DFT results

According to PBE, CaFe₁₀Si₂ (P4/nmm) has a volume of 12.7 Å^3/atom.
At the PBEsol level, BaAl₂ZrO₆ (Imm2) shows a volume of 10.9 Å^3/atom.
According to PBE, B20 MnSi (P213) has a volume of 11.5 Å^3/atom. Measurements on MnSi (P213) find a volume of 11.82 Å³/atom (diffraction).
At the r²SCAN+rVV10 level, CuGaS2 (P4/mmm) shows a volume of 15.5 Å^3/atom. When CuGaS2 (I-42d) is measured, the volume is 18.72 Å³/atom (diffraction).
At the PET-OMat-S+D3(BJ) (machine-learned potential) level, K6IrCrF12 (R-3m) (at 4 GPa) shows a volume of 16.2 Å^3/atom.
At the PBEsol level, Cd₃PBi (Pmm2) shows a volume of 27.2 Å^3/atom.
According to r²SCAN, NaHSeO4 (P21/c) (+1.2% uniaxial strain along [001]) has a volume of 12.9 Å^3/atom. In experiments on unstrained NaHSeO4 (P21/c), the volume is 13.01 Å³/atom (diffraction).
According to MACE-MPA-0 (machine-learned potential), ordered Ba₀.₅Ca₀.₅Hf₀.₅Zr₀.₅O₃ (I4̄) (+0.5% biaxial strain parallel to (100)) has a volume of 14.3 Å^3/atom.
According to MACE-MPA-0 (machine-learned potential), Mg₄PdO₆ (R3̄c) has a volume of 11.1 Å^3/atom.
According to PBEsol, Ti6Ni7Ga16 (Fm-3m) (at 4.5 GPa) has a volume of 13.4 Å^3/atom.
At the r²SCAN+D3(BJ) level, BiF₅ (P6₃/mmc) (remark: doubtful) shows a volume of 16.9 Å^3/atom. Experimentally, BiF5 (I4/m) has a volume of 15.26 Å³/atom (diffraction).
At the r²SCAN level, MgLi₂P (Pnma) shows a volume of 16.8 Å^3/atom.